DFT results

Co4NiAg3 (R-3m)
functional: r²SCAN
magnetic moment: 1.0 μB/atom

PdSi (palladium monosilicide) (P63/mmc), 3 GPa
functional: revTPSS
calculated band gap: 0.0 eV
measured: PdSi (B31, Pnma) at ambient pressure: band gap 0 eV (a metal, no gap)

CdSiCl6 (R-3)
functional: r²SCAN-L
volume: 22 Å³/atom

Cu10AlPt (P-62m)
functional: r²SCAN
volume: 12 Å³/atom

H8Mn3P2O12 (P21/c)
functional: CHGNet 0.3.0 (machine-learned potential)
remark: not the ground state; without LO-TO splitting
highest zone-center phonon: 2956 cm-1

Na2O (sodium oxide) (P42/mnm)
functional: r²SCAN
volume: 16 Å³/atom
measured: Na2O (Fm-3m): volume 14.25 Å³/atom (diffraction)

RuCo2IrRh2Al6 (Pmm2)
functional: HSE
formation energy: -1.0 eV/atom

VSn2PtSe8 (P3m1), uniaxial strain ∥ [0001]: +0.8%
functional: MS-PBEl
density of states within about 0.4 eV of the Fermi level: 0.323 states/eV per atom
spin polarisation near the Fermi level: 60.86 %
largest spin moment on one atom: 1.777 μB

C10H6As4O4 (Fmmm)
functional: LDA
remark: doubtful: it includes the strain energy of another functional's geometry
formation energy: -0.2 eV/atom

Al2GaSe3 (C2/m)
functional: revM06
calculated band gap: 3.8 eV

C4O6 (P21/c)
functional: r²SCAN+D3(BJ)
electron effective mass: 0.75 m_e

In2B3N4As (Imm2)
functional: r²SCAN+D3(BJ)
longest distance from In to its first shell of neighbours: 2.233 Å

Ba2ScFeO6 (P4/mmm), spins up-up-down
functional: HSE
calculated band gap: 0.0 eV

Ta4Mo3 (P6/mmm)
functional: PET-MAD-S 1.6 (machine-learned potential)
elastic constant C44: 87.85 GPa
Poisson's ratio (Hill average): 0.302
longitudinal speed of sound in a polycrystal: 4.958 km/s
transverse speed of sound in a polycrystal: 2.643 km/s
elastic Debye temperature: 340.6 K

Al6Si5 (R-3c), +2% uniaxial strain along [0001]
functional: PET-OMat-S (machine-learned potential)
energy relative to the unstrained cell: 3.312 meV/atom
uniaxial stress, positive in tension: 2.713 GPa

SrCaSnPbTe4 (P2/m), uniaxial strain ∥ [010]: +3%
functional: HSE
calculated smallest direct gap: 1.675 eV
hole mass (harmonic mean over directions): 0.320 m_e
energy relative to the unstrained cell: 4.086 meV/atom
uniaxial stress, positive in tension: 1.341 GPa

Sc2RuAu (Fm-3m)
functional: HSE
calculated band gap: 0.0 eV

PtAlIn (P4/nmm)
functional: r²SCAN
density of states within about 0.2 eV of the Fermi level: 0.367 states/eV per atom

La2FeAlO6 (C2/m), +1% biaxial strain in the (001) plane
functional: r²SCAN
remark: doubtful
hole mass (harmonic mean over directions): 1.728 m_e

K4CdZnSn2 (C2/m)
functional: GGA-PBEsol
volume: 35 Å³/atom

Zr2VS4Se2 (P3m1)
functional: PBEsol+DMFT
largest lasting moment of a d shell in the paramagnet: 0.694 μB
largest instantaneous moment of a d shell: 1.904 μB
mass enhancement of the quasiparticles: 1.686

ZrGe2 (P6222), on the lattice of TiGe2
functional: LDA
density of states within about 0.2 eV of the Fermi level: 0.404 states/eV per atom

ZnAl2GeO6 (P-6m2)
functional: GGA-PBEsol
calculated band gap: 0.0 eV

Pb5Se3Te2 (C2/m), at 1.5 GPa
functional: HSE
calculated smallest direct gap: 0.880 eV